First-principles data

Task: estimate the GGA-PBEsol result for V_{Cu}^{0} (9-fold site) in orthorhombic YCu2Zn (Pnma) (periodic cell with 32 atoms).
Answer: D(E) averaged from about 0.4 eV below to about 0.4 eV above EF 0.541 states/eV per atom

Q: What does r²SCAN give for the (010) surface of Ca5S4Se (C2/m) (4.0 Å film)?
A: The specific surface energy is 0.84 J m-2.

Task: estimate the HSE result for rhombohedral CoSi63 (R3) (remark: doubtful).
Answer: computed widest gap in the density of states around EF 0.275 eV and computed energy gap between occupied and unoccupied states 0.000 eV

Q: What does HSE give for monoclinic Ta3W3Mo (Cm)?
A: The D(E) averaged from about 0.4 eV below to about 0.4 eV above EF is 0.541 states/eV per atom.

Q: What does HSE give for the (10-10) surface of Sc3CoIn (P63/mmc) (11.8 Å film)?
A: The computed bandgap is 0.00 eV.

Q: What does r²SCAN give for the (10-10) surface of hexagonal Sc2RhGa3 (P63/mmc) (film thickness 13.6 Å)?
A: The specific surface energy is 1.33 J m-2.

Task: estimate the LDA result for Ge_{Si} (6-fold site) in trigonal TiTaSi (P31m) (1/9 substitution) (remark: doubtful: the average over energy may be far from the value at the Fermi level itself, and can even change the other way).
Answer: D(E) averaged from about 0.4 eV below to about 0.4 eV above EF 0.787 states/eV per atom

Q: What does HSE give for Ge_{Al} in tetragonal LiCuAl2Se4 (I-42m) (1/8 substitution)?
A: The computed energy gap between occupied and unoccupied states is 0.000 eV.

Task: estimate the SevenNet-0 (machine-learned potential) result for tetragonal SrAu2Zn2 (I4/mmm).
Answer: heat of formation -0.55 eV per atom

Task: estimate the PBEsol+DMFT result for the (010) surface of monoclinic SrCuMnTe3 (P21/m) (film thickness 4.1 Å).
Answer: largest long-lived d-shell local moment in the paramagnetic state 4.059 μB and highest instantaneous on-site magnetic moment of the d electrons 4.144 μB

Task: estimate the r²SCAN result for tetragonal Ga2GeTe (I-42d).
Answer: computed bandgap 0.69 eV

Q: What does HSEsol give for a neutral Mg-on-Ni antisite in MgRuNiAl (F-43m) (32-atom cell)?
A: The D(E) averaged from about 0.4 eV below to about 0.4 eV above EF is 0.254 states/eV per atom.

Q: What does r²SCAN give for Pt_{Cu}^{0} in hexagonal BaPtCu (P-6m2) (periodic cell with 24 atoms)?
A: The mean radial displacement of the defect's first coordination shell (positive outward) is 0.064 Å and the maximum displacement of a host atom from its unrelaxed position is 0.064 Å.

Task: estimate the HSE result for V_{Mg}^{0} in tetragonal Mg2Zr2Ti (I4/mmm) (periodic cell with 65 atoms).
Answer: D(E) averaged from about 0.4 eV below to about 0.4 eV above EF 0.559 states/eV per atom

Q: What does N12-SX give for a (110) film of MgLaNiAl (about 8 Å thick (on the ordered crystal's own axes))?
A: The computed bandgap is 0.00 eV.

Task: estimate the r2SCAN+D3(BJ) result for a neutral P vacancy in Ca2Cu2PAs (P-6m2) (24-atom cell) (remark: doubtful).
Answer: D(E) averaged from about 0.4 eV below to about 0.4 eV above EF 0.242 states/eV per atom

Q: What does HSE give for Re_{Zr} in t-ZrO2 (1/16 substitution) (remark: doubtful: two programs disagree under PBEsol)?
A: The largest local spin magnetic moment μ_spin is 0.601 μB.

Q: What does HSE give for Sr_{La} (10-fold site) in rhombohedral La3Pt2 (R-3) (1/18 substitution)?
A: The D(E) averaged from about 0.4 eV below to about 0.4 eV above EF is 0.759 states/eV per atom.

Q: What does HSEsol give for Ru2CoAgAl4 (R-3m)?
A: The D(E) averaged from about 0.4 eV below to about 0.4 eV above EF is 0.296 states/eV per atom.

Q: What does HSE give for the (010) surface of orthorhombic BaPtBi3 (Pmn21) (film thickness 6.5 Å)?
A: The computed bandgap is 0.00 eV.

Task: estimate the r²SCAN result for Rh5Cu (C2/m).
Answer: heat of formation 0.05 eV per atom

Task: estimate the HSE result for Sb_{Sn} in monoclinic YIn2SnSe4 (P2/m) (1/4 substitution).
Answer: D(E) averaged from about 0.4 eV below to about 0.4 eV above EF 0.192 states/eV per atom

Q: What does GGA-PBEsol give for a film with its surfaces parallel to the (100) planes of MgYAl4 (film thickness ca. 9 Å, Miller–Bravais indices {11-20} in the hexagonal parent, Ag substitution at the outermost Mg positions)?
A: The average distance from each atom to its closest neighbor is 2.769 Å, the out-of-plane distance between the outermost atoms is 6.891 Å and the distance from a substituent to the closest unsubstituted atom of the slab is 2.809 Å.

Q: What does GGA-PBEsol give for V_{H}^{0} (site 2 of 3) in monoclinic RbCaH6N3 (C2/c) (periodic cell with 44 atoms) (remark: doubtful)?
A: The largest local spin magnetic moment μ_spin is 0.273 μB.

Task: estimate the r²SCAN result for tetragonal CaBiO2I (I4mm).
Answer: computed direct band gap 2.735 eV

Task: estimate the HSE result for La2Sb (P4/nmm) (remark: doubtful: it includes the strain energy of another functional's geometry).
Answer: heat of formation -1.04 eV per atom
When La2Sb (I4/mmm) is measured, the formation enthalpy is -293.8 kJ/mol (300 K, direct-reaction isoperibol calorimetry).

Task: estimate the HSE result for CuAl2-type Ta2Ni.
Answer: volume 15.4 Å³/atom
Experimentally, it has a volume of 15.55 Å³/atom (diffraction).

Q: What does BEEF-vdW give for tetragonal Mg2MnAu9 (P4/mmm)?
A: The D(E) averaged from about 0.4 eV below to about 0.4 eV above EF is 0.341 states/eV per atom, the spin polarization near EF is -21.48 % and the largest local spin magnetic moment μ_spin is 4.090 μB.

Task: estimate the optB88-vdW result for the (11-20) surface of rhombohedral FePt2Ni2 (R3m) (film thickness 6.6 Å) (remark: doubtful: it includes the strain energy of another functional's geometry).
Answer: specific surface energy 2.40 J m-2

Task: estimate the PBEsol+DMFT result for L12 TaRh3 (Pm-3m).
Answer: largest long-lived d-shell local moment in the paramagnetic state 0.037 μB and highest instantaneous on-site magnetic moment of the d electrons 1.262 μB

Q: What does vdW-DF-cx give for tetragonal Sn2HgBi2 (P4/mbm)?
A: The volume is 30.0 Å³/atom.

Task: estimate the r²SCAN result for a neutral Si vacancy (site 1 of 3) in MoSiC2 (P1) (24-atom cell).
Answer: mean radial displacement of the defect's first coordination shell (positive outward) 0.202 Å and maximum displacement of a host atom from its unrelaxed position 0.450 Å